Simulation summary

Within LDA, CaF₂ (space group Fm3̄m, #225) (+2.4% biaxial strain in the (001) plane, other dimensions held) is found to have a computed band gap of 6.7 eV. As measured, unstrained CaF2 (Fm-3m) has a band gap of 11.8 eV (indirect). FeAl (space group Pm-3m) (-0.8% biaxial strain in the (001) plane) was studied in r2SCAN, where its density of states within about 0.2 eV of the Fermi level equals 1.056 states/eV per atom, its mean Fermi velocity equals 2.955 10⁵ m/s, its spin polarisation near the Fermi level equals -82.73 % and its largest spin moment on one atom equals 0.888 μB. Experiment gives unstrained FeAl (Pm-3m) an ordered moment of 0 μB (for Fe).